{"compound": "InMnOSe", "space_group": "P4/nmm, tetragonal", "method": "PET-OMat-S (machine-learned potential)", "volume per atom [Å³ per atom]": 22.5}
{"compound": "TbCuAs2", "space_group": "P4/nmm, tetragonal", "system": "(001) plane strained biaxially by +0.75%", "method": "PBEsol", "volume per atom [Å³ per atom]": 18.1, "observed": "unstrained TbCuAs2 (P4/nmm): volume 18.83 Å³/atom (293 K, diffraction)"}
{"compound": "Ti15Ru", "space_group": "Pm-3m, cubic", "method": "PET-OMat-S (machine-learned potential)", "volume per atom [Å³ per atom]": 17.0}
{"compound": "AlGaS2Se", "space_group": "Cm, monoclinic", "method": "PBEsol", "formation energy from the elements [eV atom⁻¹]": -0.79}